Calculated properties

Formula  Symmetry  System  lab value  Method  Remark  Result
rock-salt ZrO  Fm-3m  -  volume 12.33 Å³/atom (diffraction)  revPBE  -  average volume per atom 12.3 Å³ per atom
monoclinic Rb₂SrPbBr₆  No. 14  -2.4% uniaxial strain parallel to [100]  -  DFT-LDA  -  computed electronic band gap 2.45 eV
monoclinic Mn₃NiCu₂Al₆  No. 10  at 4.5 GPa  -  LAK  doubtful  average volume per atom 13.2 Å³ per atom
rhombohedral ordered In₀.₇₅Ga₀.₂₅Sb  No. 160  +0.75% uniaxial strain parallel to [0001]  -  PET-MAD-S 1.6 (machine-learned potential)  -  average volume per atom 33.6 Å³ per atom
CdZnO2  P-4m2  -  -  revTPSS  doubtful: it includes the strain energy of another functional's geometry  formation energy per atom -1.12 eV per atom
trigonal Ba₂SrTi₃O₉  No. 164  -  -  rigid-ion Morse (force field)  -  second-order elastic constant C44 76.98 GPa
trigonal GaSc₂BBi₄  No. 156  -  -  PET-OMat-S (machine-learned potential)  -  average volume per atom 31.9 Å³ per atom
wurtzite aluminum nitride  No. 186  -  band gap 6.2 eV (2H, 300 K)  GW (G0W0@PBE)  -  computed electronic band gap 5.97 eV
8H-SiC  P63mc  +1.5% uniaxial strain along [11-20]  unstrained SiC (alpha, wurtzite, P63mc): electron mass 0.6 m_e (300 K)  optB88-vdW  -  effective mass of electrons 0.40 m_e
MgZn2O3  P3m1  on the lattice of CdZn2O3  -  DFT (PBEsol)  -  mean NN distance 2.033 Å; average distance from the Mg site to its 4 nearest neighbors 2.039 Å
cubic LiNi₂S₄  No. 227  -  -  DFT (PBE)  doubtful  DOS within ~0.4 eV of E_F 0.525 states/eV per atom
trigonal VW₂MoSe₈  No. 156  -  -  PBE+D3(BJ)  -  formation energy per atom -0.62 eV per atom
hexagonal gold monosulfide  No. 186  -  -  SCAN  -  DOS within ~0.2 eV of E_F 0.623 states/eV per atom; average band velocity magnitude at E_F 5.050 10⁵ m/s
rhombohedral CdCoO₂  No. 166  -2.4% biaxial strain parallel to (11-20)  -  DFT (PBEsol)  -  average volume per atom 10.9 Å³ per atom
Ga3N2As  I-4m2  -4.5% biaxial strain in the (100) plane, other dimensions held  -  AM05  -  DOS within ~0.2 eV of E_F 0.078 states/eV per atom; total energy per atom referenced to zero strain 60.07 meV atom⁻¹; average in-plane stress (tensile positive) -16.08 GPa
tetragonal CsTlF₂  No. 123  -  -  DFT (PBEsol)  -  average volume per atom 23.8 Å³ per atom
cubic Ca₃CTe  No. 221  -0.75% uniaxial strain parallel to [001]  -  RPBE  -  average volume per atom 26.2 Å³ per atom
zinc-blende HfC  F-43m  +3% uniaxial strain along [001], other dimensions held  -  GLLB-SC  -  computed lowest direct band-gap energy E_dir 1.157 eV
monoclinic YAl₃O₆  No. 12  -1.2% biaxial strain parallel to (001)  -  vdW-DF-cx  doubtful  m_h* (harmonic average over directions) 1.626 m_e
monoclinic ordered Hf₀.₂₅Zr₀.₂₅Ti₀.₅O₂  No. 8  -3% strain along [010], no Poisson relaxation  -  DFT (PBEsol)  -  lowest q = 0 optical phonon frequency ν_opt (minus sign if imaginary) 94.32 cm⁻¹; ε_∞ (isotropic average) 4.891; mean long-wavelength refractive index 2.212
GePH₆F  -  two-dimensional (2D) nanosheet  -  r2SCAN meta-GGA  -  average distance from the Ge site to its 3 nearest neighbors 1.522 Å
Au  I4/mmm  -  -  DFT (PBEsol)  -  DOS within ~0.2 eV of E_F 0.284 states/eV per atom; average band velocity magnitude at E_F 13.74 10⁵ m/s; energy relative to the face-centred cubic (fcc) structure 13.87 meV atom⁻¹
cubic CuCoNi₂  No. 216  -  -  AM05  -  formation energy per atom 0.15 eV per atom
rhombohedral PbCd₃S₄  No. 160  -  -  SevenNet-0 (machine-learned potential)  -  lowest q = 0 optical phonon frequency ν_opt (minus sign if imaginary) 13.60 cm⁻¹